Simulation summary

PBE gives Ge₂TiSiN₄ in I-4, No. 82 an atomic volume of 13.6 A^3/atom. PBE+D3 predicts that rock-salt silicon carbide has an atomic volume of 8.2 A^3/atom. Measurements on SiC (24-layer polytype, R3m) find a volume of 10.37 Å³/atom (diffraction). PBEsol gives Ga2AlPAs2 in I-4m2 (-3.6% biaxial strain in the (100) plane) an atomic volume of 20.8 A^3/atom. PET-OMAD-S (machine-learned potential) predicts that Hf3Zr3TiN7 in I4mm has an atomic volume of 11.3 A^3/atom. vdW-DF-cx predicts that Pt₂PdNiGe₄ in Pm, No. 6 has an atomic volume of 15.8 A^3/atom. PBE predicts that AlGaSnO₅ in P2/m, No. 10 has an atomic volume of 11.7 A^3/atom. MEAM (force field) predicts that PdCo in R-3m, No. 166 (biaxial ε∥ = -0.75%, (0001) plane) (remark: not the ground state) has an atomic volume of 13.1 A^3/atom. PBE predicts that ZnZr₂NiIn in Cmmm, No. 65 has an atomic volume of 18.4 A^3/atom. PW91 gives Sr2CaMoO6 in Fm-3m an atomic volume of 14.3 A^3/atom. When Sr2CaMoO6 (P21/c) is measured, the volume is 13.79 Å³/atom (diffraction). MACE-MPA-0 (machine-learned potential) predicts that manganese bismuth in P6₃/mmc, No. 194 (pressure: 6 GPa) has an atomic volume of 20.9 A^3/atom. Experiment gives MnBi (P63/mmc) at ambient pressure a volume of 24.50 Å³/atom (diffraction). optB88-vdW predicts that Na₆GeTe in P-6m2, No. 187 has an atomic volume of 29.3 A^3/atom. rVV10 gives PbHfCl₆ in Pmma, No. 51 an atomic volume of 27.7 A^3/atom. PBE gives KAs₄O₆I in P6/mmm, No. 191 an atomic volume of 20.0 A^3/atom. When it is measured, the volume is 18.35 Å³/atom (diffraction). r²SCAN+D3(BJ) predicts that ordered GaSe₀.₆₂₅S₀.₃₇₅ in P3m1, No. 156 has an atomic volume of 23.4 A^3/atom. PBE predicts that paraelectric hexagonal yttrium manganite has an atomic volume of 12.7 A^3/atom. Experimentally, YMnO3 (P63cm) has a volume of 12.49 Å³/atom (diffraction). r²SCAN gives gallium nitride an atomic volume of 11.7 A^3/atom. In experiments on it, the volume is 11.52 Å³/atom (diffraction). revPBE gives wurtzite AlSb in P63mc an atomic volume of 30.5 A^3/atom. In experiments on AlSb (F-43m), the volume is 28.86 Å³/atom (diffraction). PBEsol gives NaAgTa₂O₆ in R3, No. 146 an atomic volume of 11.9 A^3/atom. RPBE+D3 predicts that ordered In₀.₅Ga₀.₅Se₀.₅Te₀.₅ in R3m, No. 160 (biaxial ε∥ = -2.4%, (0001) plane) has an atomic volume of 29.8 A^3/atom. PBEsol predicts that V in Im-3m (+1.5% biaxial strain in the (110) plane) has an atomic volume of 13.1 A^3/atom. Experimentally, unstrained V (Im-3m) has a volume of 13.82 Å³/atom (diffraction). PBEsol gives ThAsTe in P4/nmm, No. 129 an atomic volume of 26.5 A^3/atom. PET-MAD-S 1.6 (machine-learned potential) predicts that Ta₃VO₁₀ in Pm, No. 6 (biaxial ε∥ = +3%, (001) plane) has an atomic volume of 13.8 A^3/atom. PET-OMat-S (machine-learned potential) predicts that CoTiSn in P6₃/mmc, No. 194 has an atomic volume of 15.7 A^3/atom. Experimentally, CoTiSn (F-43m) has a volume of 18.08 Å³/atom (diffraction). rev-vdW-DF2 gives body-centered cubic lithium an atomic volume of 20.8 A^3/atom. When Li (Im-3m) is measured, the volume is 21.61 Å³/atom (293 K, diffraction). PBE gives Gd₃CeO₄ in Amm2, No. 38 (pressure: 15 GPa) an atomic volume of 17.6 A^3/atom. PBEsol gives ordered In₀.₂Ga₀.₆Al₀.₂P₀.₂As₀.₈ in Cm, No. 8 an atomic volume of 23.2 A^3/atom. PET-OMat-S (machine-learned potential) predicts that Fe3PtNi2 in C2/m (+2% biaxial strain in the (001) plane) has an atomic volume of 12.4 A^3/atom. SevenNet-l3i5 (machine-learned potential) predicts that HfZr₃Ti₂N₆ in P-3m1, No. 164 (uniaxial strain ∥ [11-20]: +3%) has an atomic volume of 11.4 A^3/atom. MACE-MPA-0 (machine-learned potential) predicts that lanthanum aluminate in P6₃/mmc, No. 194 has an atomic volume of 13.8 A^3/atom. Measurements on LaAlO3 (Pm-3m) find a volume of 11.08 Å³/atom (diffraction). GFN1-xTB (tight binding) predicts that NbMoS₄ in R3m, No. 160 (uniaxial strain ∥ [1-100]: +0.8%) has an atomic volume of 16.8 A^3/atom. rigid-ion Morse (force field) gives titanium orthosilicate in Pnc2, No. 30 (biaxial ε∥ = -2%, (001) plane) (remark: doubtful: it relaxed to a cell whose proportions differ from the given one's by over 8%) an atomic volume of 9.6 A^3/atom. LDA gives GaBP₂ in P-6m2, No. 187 an atomic volume of 19.4 A^3/atom.